In the lab, Y2O3 (Ia-3) shows a bulk modulus of 145 GPa. When A-type Y2O3 in P-3m1 is calculated with r²SCAN, the bulk modulus B is 152 GPa.
Measurements on GeHfO4 (I41/a) find a bulk modulus of 242 GPa (high-pressure angle-dispersive powder X-ray diffraction). We ran r²SCAN on GeHfO4 in I41/a, No. 88 and found that its bulk modulus B is 238 GPa.
We ran r²SCAN on InLaO3 in Imma, No. 74 and found that its bulk modulus B is 152 GPa.
When BaMgO5Y2 in Immm, No. 71 is calculated with r²SCAN, the bulk modulus B is 137 GPa.
When BaY2BeO5 in I4/mcm is calculated with r²SCAN, the bulk modulus B is 158 GPa.
We ran r²SCAN on Li2O3Sn in C2/m, No. 12 and found that its bulk modulus B is 99 GPa.
We ran r²SCAN on LiSiBO4 in I-4 and found that its bulk modulus B is 102 GPa.
We ran r²SCAN on N12Si11 in I-43m, No. 217 and found that its bulk modulus B is 199 GPa.
When Mg2O3Ti in P63/mmc, No. 194 is calculated with r²SCAN, the bulk modulus B is 195 GPa.
Measurements on Be2O4Si (phenakite, R-3) find a bulk modulus of 208.6 GPa (298 K). When Be2O4Si in I-42d, No. 122 is calculated with r²SCAN, the bulk modulus B is 205 GPa.
We ran r²SCAN on cubic perovskite HfS3Sr and found that its bulk modulus B is 82 GPa.
When OsPS in P21/c is calculated with r²SCAN, the bulk modulus B is 192 GPa.
When zircon-type HfO4Si is calculated with r2SCAN+rVV10, the bulk modulus B is 243 GPa.
When Bi2Ga5HfZr2 in I4/mmm, No. 139 is calculated with r²SCAN, the bulk modulus B is 96 GPa.
We ran r²SCAN on Be4N12P6S in P1, No. 1 and found that its bulk modulus B is 129 GPa.
When TaMnFeSi in F-43m is calculated with r²SCAN, the bulk modulus B is 270 GPa.
When InLa2O6Sc in R3, No. 146 is calculated with r²SCAN, the bulk modulus B is 133 GPa.
We ran r²SCAN on IrPS in Pca21, No. 29 and found that its bulk modulus B is 202 GPa.
When orthorhombic PW is calculated with r²SCAN, the bulk modulus B is 229 GPa.
When AlO3Sm (Pnma) is measured, the bulk modulus is 198 GPa (orthorhombic perovskite, Brillouin scattering). When AlO3Sm perovskite is calculated with r²SCAN, the bulk modulus B is 200 GPa.
In the lab, GaLaO3 (Pnma) shows a bulk modulus of 172 GPa (isothermal equation of state from diffraction to 2.2 GPa). We ran r²SCAN on orthorhombic perovskite GaLaO3 and found that its bulk modulus B is 180 GPa.
When InBr in Fm-3m is calculated with r²SCAN, the bulk modulus B is 19 GPa.
When Ga2Zr in P4/nmm, No. 129 is calculated with r²SCAN, the bulk modulus B is 111 GPa.
When O2SeY2 in P-3m1, No. 164 is calculated with r²SCAN, the bulk modulus B is 118 GPa.